Computed values

When CdZnSSe in P3m1, trigonal ((0001) plane strained biaxially by -3%, remaining dimensions unchanged) is calculated with HSE06@PBE, the calculated band gap is 1.3 eV. Measurements on Cd0.5Zn0.5S0.5Se0.5 (wurtzite, P63mc) find a band gap of 2.43 eV (film, 300 K, optical transmission). When SnSiC2 in R3m, rhombohedral ((0001) in-plane biaxial strain of +2.4%) is calculated with GW (G0W0@PBEsol), the calculated band gap is 1.8 eV.